[DFT (PBEsol)] CNNbZr (space group R3m, #160): cell length a = 3.185 angstrom, lattice parameter c = 15.67 angstrom, theoretical density = 7.604 g/cc, average distance from each atom to its closest neighbor = 2.233 angstrom, shortest interatomic distance = 2.204 angstrom
[DFT (PBEsol)] ordered Hf0.5Zr0.5N (space group P4/mmm, #123), Pb substituting for Zr (Pb_Zr), doped with 6.25% lead and biaxially strained by +1% in the (001) plane: cell length a = 3.232 angstrom, lattice parameter c = 4.537 angstrom, average nearest-neighbor distance at the 6-coordinate dopant site = 2.401 angstrom, volume change per atom = 0.458 %
[DFT (PBE)] hafnium zirconium titanium nitride (HfZrTiN3) (space group P3m1, #156), Mn substituting for Ti (Mn_Ti), 1 out of 4 (remark: doubtful): cell length a = 3.166 angstrom, lattice parameter c = 7.661 angstrom, average nearest-neighbor distance at the 6-coordinate dopant site = 2.177 angstrom, volume change per atom = -0.846 %
[DFT (PBEsol)] cadmium tin arsenide (CdSnAs2) (space group R-3m, #166): cell length a = 3.967 angstrom, lattice parameter c = 19.54 angstrom, theoretical density = 7.125 g/cc, average distance from each atom to its closest neighbor = 2.808 angstrom, shortest interatomic distance = 2.807 angstrom [lab value: CdSnAs2 (chalcopyrite, I-42d): density 5.72 g/cm³]
[DFT (PBEsol)] CHfMoN (space group P3m1, #156): cell length a = 2.970 angstrom, lattice parameter c = 5.726 angstrom, theoretical density = 11.41 g/cc, average distance from each atom to its closest neighbor = 2.198 angstrom, average bond length from Mo to its 6 closest atoms = 2.171 angstrom
[PBE+D3(BJ)] MoS4Se2W2 (space group P3m1, #156): cell length a = 3.196 angstrom, lattice parameter c = 18.40 angstrom
[DFT (PBE)] scandium cobalt boride (ScCo3B2) (space group P6/mmm, #191): cell length a = 4.898 angstrom, lattice parameter c = 2.954 angstrom [lab value: a = 4.889, c = 2.977 Å (diffraction)]
[DFT (PBE)] Ta2Nb3N5 (space group P-6m2): cell length a = 2.957 angstrom, lattice parameter c = 14.45 angstrom
[DFT (r2SCAN)] thallium arsenic selenide (Tl3AsSe3) (space group R3m, #160): cell length a = 10.07 angstrom, lattice parameter c = 7.201 angstrom [lab value: a = 9.87, c = 7.094 Å (single crystal, single-crystal X-ray diffraction)]
[DFT (PBEsol)] barium gallium arsenide (Ba7Ga4As9) (space group Pmmn, #59), Si substituting for As (Si_As) (site 5 of 5), 1 out of 18: cell length a = 10.16 angstrom, unit-cell edge length b = 16.94 angstrom, lattice parameter c = 6.670 angstrom, average nearest-neighbor distance at the 2-coordinate dopant site = 2.418 angstrom, volume change per atom = -0.135 %
[DFT (r2SCAN)] intermetallic CaAu2Cd (space group Fm-3m, #225): cell length a = 6.967 angstrom
[DFT (PBE)] rock-salt LaTe (space group Fm-3m), Hf substituting for La, 1 in 16: cell length a = 6.446 angstrom, average nearest-neighbor distance at the 6-coordinate dopant site = 3.044 angstrom, volume change per atom = -1.915 %